At the PBE level, Sb2RuAlO6 (C2/m) (at 12 GPa) shows a total magnetic moment per atom of 0.06 μ_B/atom. According to MACE-MPA-0 (machine-learned potential), triclinic Nb1 O8 Sc2 Ta1 (P1) has a volume per atom of 12.1 A^3/atom. At the GLLB-SC level, hexagonal B1 Ga1 N2 (P-62m) (at 1 GPa) shows a m_e* of 0.48 m_e. At the PBE level, rhombohedral Li8 O6 Pb1 (R-3) (remark: doubtful) shows a hole effective mass (harmonic mean over directions) of 1.540 m_e. According to PBE, A15 V₃Sn (Pm-3n) (+1% (001) biaxial strain) has an electronic density of states near the Fermi level (within about 0.2 eV) of 1.455 states/eV per atom, a strain energy per atom of 1.250 meV/atom and an average in-plane normal stress (+ tensile, − compressive) of 1.777 GPa. According to PBE, monoclinic Al1 Ga2 In1 Sb4 (Cm) has a ρ of 5.041 g/cm^3, an average nearest-neighbor distance of 2.714 Å, a unit-cell edge length a of 16.60 Å, a length of lattice vector b of 4.457 Å, a c of 7.727 Å and an angle between the a and c axes of the conventional cell of 117.7 deg. At the PW91 level, cubic I1 Na1 O6 Pb2 (Fm-3m) shows a calculated smallest valence-to-conduction band gap at the same k-point of 2.576 eV. According to r2SCAN, zinc-blende AlP (F-43m) has a volume per atom of 20.5 A^3/atom. At the PBE+D3(BJ) level, monoclinic Pd1 S6 Ta2 (C2/m) (+1.5% uniaxial strain parallel to [010]) shows a unit-cell edge length a of 11.54 Å, a length of lattice vector b of 3.294 Å, a c of 9.818 Å, a ρ of 6.473 g/cm^3, an average nearest-neighbor distance of 2.403 Å and a shortest Ta–neighbor distance in the first coordination shell of 2.482 Å. In experiments on Pd1 S6 Ta2 (C2/m), a = 11.787, b = 3.272, c = 9.971 Å (diffraction, on the paper's own axes). According to LDA, triclinic Br1 Mo1 Te4 (P-1) has a calculated smallest valence-to-conduction band gap at the same k-point of 0.762 eV. At the PBE level, ZnSe (P63mc) (on the lattice of ZnS) shows a low-frequency dielectric constant of 8.7. When unstrained ZnSe (zincblende, F-43m) is measured, the static permittivity is 9.2. According to HSE06, tetragonal Cu1 N2 Rb1 Ti1 (P-4m2) (+1.6% (110) biaxial strain) has a calculated E_g of 1.73 eV. At the PBE level, triclinic Al1 Mn1 O3 (P-1) (+1.2% (001) biaxial strain) shows a largest Mn–ligand distance in the first coordination shell of 2.215 Å and an ε_⊥ (normal to the (001) plane) of -0.799 %. According to TPSS, tetragonal K1 Mg1 N2 Y1 (P-4m2) (at 3 GPa) has a m_e* of 0.33 m_e. At the PBE level, tetragonal Ga1 Lu5 N8 Y2 (P4/mmm) (remark: doubtful: the gap is so narrow that the bands may be crossed or inverted) shows a calculated smallest valence-to-conduction band gap at the same k-point of 0.061 eV. At the PET-MAD-S 1.6 (machine-learned potential) level, a two-dimensional crystal of S4 W1 Zr1 shows a heat of formation of -1.14 eV/atom. According to HSE06, tetragonal ordered ZnTe₀.₅S₀.₅ (P4/mmm) has a calculated E_g of 0.00 eV. In experiments on ZnTe0.5S0.5 (alloy), the band gap is 2.36 eV. According to PBEsol, trigonal Ge2 Ni3 Pt2 Si3 (P3m1) (at 3 GPa) has a calculated E_g of 0.00 eV. According to r2SCAN, trigonal Al4 S1 Se2 Te1 (P3m1) (remark: doubtful: it includes the strain energy of another functional's geometry) has a heat of formation of -0.74 eV/atom. According to r2SCAN, CsK3Cl4 (Pm-3m) (+1.6% biaxial strain in the (001) plane) has a strain energy per atom of 0.997 meV/atom and an average in-plane normal stress (+ tensile, − compressive) of 0.665 GPa. According to PBE0, trigonal O2 Ti1 (P3₂21) has a calculated E_g of 5.77 eV. Experimentally, O2 Ti1 (phase not stated) has a band gap of 3.0 eV (bulk). According to PBE, cubic Hg1 Li1 P1 (F-43m) (+3% biaxial (111) strain at constant perpendicular cell length) has an average nearest-neighbor distance of 2.682 Å, a shortest Hg–neighbor distance in the first coordination shell of 2.683 Å and a largest Hg–ligand distance in the first coordination shell of 2.734 Å. According to PBE, tetragonal Nb1 O6 Sr2 Ti1 (P4/mmm) has a volume per atom of 12.9 A^3/atom. At the PBEsol level, FeB-type ZrGe shows a heat of formation of -0.91 eV/atom. At the r2SCAN level, cubic Gd1 Ir3 (Pm-3m) shows a total magnetic moment per atom of 1.72 μ_B/atom. At the SevenNet-l3i5 (machine-learned potential) level, δ2-MoN (+0.5% (0001) biaxial strain) shows a volume per atom of 10.2 A^3/atom. In experiments on unstrained MoN (P63mc), the volume is 10.01 Å³/atom (diffraction). According to PW91, rhombohedral O8 Sn1 Ti3 (R-3) has a hole effective mass (harmonic mean over directions) of 0.769 m_e. According to LDA, InTe (Fm-3m) (-0.5% biaxial strain in the (001) plane) has a lowest q = 0 optical phonon frequency ν_opt (minus sign if imaginary) of 87.86 cm-1. According to PBE0@PBE, SrCaO2 (P-6m2) (+1% uniaxial strain along [1-100]) has a calculated smallest valence-to-conduction band gap at the same k-point of 5.670 eV. At the PBE+U level, orthorhombic Bi3 Cr1 Gd1 (Pbcm) shows a volume per atom of 27.3 A^3/atom. At the PBEsol level, a two-dimensional crystal of ordered In₀.₅Ga₀.₅O (remark: doubtful) shows an ionisation energy of 6.32 eV. According to revPBE, orthorhombic ordered SnS₀.₁₂₅Te₀.₈₇₅ (Pmmm) (remark: doubtful: it includes the strain energy of another functional's geometry) has a heat of formation of -0.24 eV/atom.